[HSE06] CCdN2 (#166), Ga incorporated on the Cd sublattice (GaCd), 6.25% Ga: calculated largest spacing between adjacent energy levels near the Fermi level = 3.233 eV, calculated E_gap (HOMO-LUMO) = 0.000 eV
[HSE06] AgAs2In3Se2 (#115), S incorporated on the As sublattice (SAs), 1 in 8: calculated largest spacing between adjacent energy levels near the Fermi level = 0.285 eV, calculated E_gap (HOMO-LUMO) = 0.000 eV
[PBEsol] Li4O12Ti5 (#15), Nb incorporated on the Ti sublattice (NbTi) (site 1 of 3), 1 in 10: calculated largest spacing between adjacent energy levels near the Fermi level = 2.764 eV, calculated E_gap (HOMO-LUMO) = 0.000 eV [measured: Li4O12Ti5 (alloy, Fd-3m): band gap 3.14 eV (film, 295 K, spectroscopic ellipsometry)]
[HSE12s] FrK2F3 (P-3m1): calculated largest spacing between adjacent energy levels near the Fermi level = 7.552 eV, calculated E_gap (HOMO-LUMO) = 7.552 eV, G_Hill = 15.27 GPa, Young's modulus E in the Hill approximation = 39.41 GPa, elastic stiffness coefficient c11 = 51.88 GPa, elastic stiffness coefficient c12 = 21.31 GPa
[r2SCAN] AsBr6Fr2Na (#225), P incorporated on the As sublattice (PAs), 1 in 4: calculated largest spacing between adjacent energy levels near the Fermi level = 2.488 eV, calculated E_gap (HOMO-LUMO) = 2.488 eV
[HSE06] Ba2LaNbO6 (#87), neutral La vacancy (VLa), 40-atom cell: calculated largest spacing between adjacent energy levels near the Fermi level = 2.303 eV, calculated E_gap (HOMO-LUMO) = 0.406 eV, net spin magnetization integrated over the cell = 3 μB, maximum spin magnetic moment on a single atom = 0.564 μB
[r2SCANh] stannite-type Ag2S4SnZn: calculated largest spacing between adjacent energy levels near the Fermi level = 1.341 eV, calculated E_gap (HOMO-LUMO) = 1.341 eV
[HSE06] B2O6PbZr (#148), neutral O vacancy (VO), 30-atom cell: calculated largest spacing between adjacent energy levels near the Fermi level = 3.086 eV, calculated E_gap (HOMO-LUMO) = 3.086 eV
[HISS] AsNbO4 (#4), Ge incorporated on the As sublattice (GeAs), 1 in 4: calculated largest spacing between adjacent energy levels near the Fermi level = 2.930 eV, calculated E_gap (HOMO-LUMO) = 2.930 eV, net spin magnetization integrated over the cell = 1 μB, maximum spin magnetic moment on a single atom = 0.160 μB
[LDA] BiCs2Li (#63), Te incorporated on the Bi sublattice (TeBi), 1 in 8: calculated largest spacing between adjacent energy levels near the Fermi level = 0.297 eV, calculated E_gap (HOMO-LUMO) = 0.000 eV
[DD-r2SCANH] Sc4InGaN6 (Pmm2): calculated largest spacing between adjacent energy levels near the Fermi level = 1.716 eV, calculated E_gap (HOMO-LUMO) = 1.716 eV
[DD-r2SCANH] AgCsF6Zr (#149): calculated largest spacing between adjacent energy levels near the Fermi level = 9.039 eV, calculated E_gap (HOMO-LUMO) = 9.039 eV
[HSE06] Sr3Sn12PSe14 (C2): calculated largest spacing between adjacent energy levels near the Fermi level = 0.459 eV, calculated E_gap (HOMO-LUMO) = 0.000 eV
[HSE06] CaO3Pd (#63): calculated largest spacing between adjacent energy levels near the Fermi level = 2.570 eV, calculated E_gap (HOMO-LUMO) = 2.570 eV
[r2SCAN] CaFeO5Sb (#15): calculated largest spacing between adjacent energy levels near the Fermi level = 2.186 eV, calculated E_gap (HOMO-LUMO) = 2.186 eV
[HSE06] Ge7S3Se2Te2 (#8), neutral Se-on-Ge antisite (SeGe) (site 5 of 7), 42-atom cell: calculated largest spacing between adjacent energy levels near the Fermi level = 0.429 eV, calculated E_gap (HOMO-LUMO) = 0.000 eV